How well do first-principles methods describe Li2CaHfF8 (I-4)?

Lattice constant c. Calculations give 10.55 Å with HSE06 hybrid DFT. Experiment gives 10.525 Å (diffraction).

Volume. Calculations give 11.84 Å³/atom with DFT (PBE), 11.49 Å³/atom with HSE06 hybrid DFT, 11.33 Å³/atom with r2SCAN meta-GGA and 11.18 Å³/atom with r2SCAN+rVV10. Experiment gives 11.43 Å³/atom (diffraction).

Lattice constant a. Calculations give 5.116 Å with HSE06 hybrid DFT. Measurements give 5.106 Å (diffraction).